First-principles data

We ran r2SCAN on RbY2InS4 [No. 187] ((11-20)-plane biaxial strain: +2%) and found that its frequency of the lowest Γ-point optical mode (negative values denote imaginary frequencies) is 28.50 cm-1, its average high-frequency dielectric constant is 5.568 and its direction-averaged n(0) is 2.360. When Zn4Hg2Se2TeS3 [No. 5] is calculated with r2SCAN, the frequency of the lowest Γ-point optical mode (negative values denote imaginary frequencies) is 23.45 cm-1. When BaMg2Sb2 [P-3m1] is calculated with r2SCAN, the highest phonon frequency at q = 0 for the cell used in the calculation is 244.2 cm-1. When ZrCu2Ga [No. 225] is calculated with LDA, the formation energy per atom is -0.34 eV/atom. We ran r2SCAN on Ni2In-type CaH2 (starting from the Cmcm structure) and found that its relative total energy (Pnma phase taken as zero) is 60.92 meV atom⁻¹. We ran HSE06 on Nb2B [R3m] and found that its average volume per atom is 14.1 Å3/atom. When Ta10NiIr [P-1] is calculated with N12, the average volume per atom is 16.8 Å3/atom. We ran PBEsol on Ta3VWCr [No. 44] and found that its ρ is 14.83 g/cm3, its average nearest-neighbour interatomic distance is 2.673 Å, its lattice parameter a is 4.421 Å, its length of lattice vector b is 4.426 Å, its c is 18.99 Å and its average distance from Ta to its 14 nearest neighbors is 2.908 Å. We ran PBEsol on AlAsGeSe [No. 156] and found that its directional harmonic mean hole mass ⟨1/mh*⟩⁻¹ is 0.343 m_e. When YRu2GeSi [No. 107] ((001)-plane biaxial strain: +3%) is calculated with r²SCAN+SOC, the average volume per atom is 17.7 Å3/atom. We ran PBEsol on CrSi2 [No. 70] (+3% biaxial strain parallel to (001), zero out-of-plane strain) (remark: without LO-TO splitting) and found that its highest optical phonon frequency at Γ is 472 cm-1. When unstrained CrSi2 (P6422) is measured, the highest zone-centre phonon is 456 cm⁻¹ (single crystal, 295 K, circularly polarised Raman). When GaAl2As3 [No. 119] (-1% uniaxial strain parallel to [001]) is calculated with PBE0 (remark: doubtful: the k-mesh, or the interpolation on it, may be too coarse), the calculated band-gap energy is 2.63 eV. We ran PBEsol on Ga2Al2PN3 [Pmm2] and found that its bulk modulus K is 150 GPa. When HfFe4Au [No. 216] is calculated with LDA, the total magnetic moment per atom is 0.99 Bohr magnetons per atom. When BaAu3Ga2 [No. 191] is calculated with PBEsol (remark: without LO-TO splitting), the highest optical phonon frequency at Γ is 183 cm-1. We ran HSE06 on Sn4SiGe5 [No. 44] ((010)-plane biaxial strain: -3%) and found that its calculated band-gap energy is 0.00 eV. We ran SevenNet-l3i5 (machine-learned potential) on VZrCN [No. 109] and found that its average volume per atom is 10.9 Å3/atom. We ran r2SCAN on Ga2Al2BP5 [No. 160] ((10-10)-plane biaxial strain: +0.5%) (remark: doubtful) and found that its low-frequency dielectric constant is 10.5. When Zn4TaPN6 [Cm] is calculated with MACE-MPA-0 (machine-learned potential), the Voigt–Reuss–Hill shear modulus is 69.19 GPa, the Young's modulus (Voigt–Reuss–Hill average) is 178.9 GPa, the polycrystalline Poisson's ratio ν (Hill average) is 0.292, the isotropic aggregate VP is 6.039 km/s, the transverse wave speed cT in a polycrystalline solid is 3.271 km/s and the θD from elastic constants is 475.6 K. We ran AM05 on BaSn2O3 [C2/c] and found that its calculated minimum direct energy gap is 1.602 eV. We ran PBEsol on Y2VFeO2Se4 [No. 12] and found that its formation energy per atom is -1.78 eV/atom. We ran PBEsol+DMFT on Cr3Co4Zn [No. 166] and found that its maximum PM-phase persistent d-shell moment is 1.921 μB, its maximum instantaneous local moment of a d shell is 2.723 μB and its quasi-particle mass in units of the bare band mass is 3.163. We ran r2SCAN on Ga2AlNP2 [No. 44] (at p = 4 GPa) and found that its frequency of the lowest Γ-point optical mode (negative values denote imaginary frequencies) is 99.15 cm-1, its direction-averaged lattice contribution to the thermal conductivity at 300 K is 38.75 W/m·K and its lattice thermal conductivity (κxx + κyy + κzz)/3 at 300 K with one isotope per element is 39.88 W/m·K. When TiV2RuN2 [No. 44] is calculated with LDA, the electronic DOS in a window of about ±0.2 eV centered on the Fermi energy is 0.655 states/eV per atom. When Tl4BiSb3 [I4/mmm] is calculated with r²SCAN+D3(BJ) (remark: doubtful: it relaxed to a cell whose proportions differ from the given one's by over 8%), the bulk modulus K is 42 GPa. When MoMn2Pt [No. 123] is calculated with optB88-vdW (remark: doubtful), the total magnetic moment per atom is 0.48 Bohr magnetons per atom. When CuRh3 [No. 139] is calculated with PBEsol, the formation energy per atom is 0.05 eV/atom. We ran optB86b-vdW on Mg3MoAs4 [No. 31] (remark: doubtful: it includes the strain energy of another functional's geometry) and found that its formation energy per atom is -0.17 eV/atom. We ran r2SCAN on CaAgSb [F-43m] and found that its lattice parameter a is 6.798 Å, its ρ is 5.701 g/cm3 and its average nearest-neighbour interatomic distance is 2.944 Å. When W2S3Se [No. 44] is calculated with SCAN (remark: doubtful: it includes the strain energy of another functional's geometry), the formation energy per atom is -0.55 eV/atom. We ran SevenNet-l3i5 (machine-learned potential) on LiLuZn [No. 189] and found that its average volume per atom is 20.1 Å3/atom. We ran PBEsol on Pb5SSe2Te2 [No. 160] and found that its ρ is 8.277 g/cm3, its average nearest-neighbour interatomic distance is 3.072 Å, its lattice parameter a is 4.382 Å, its c is 53.61 Å and its avg. NN distance at the Pb site (6 neighbors) is 3.100 Å.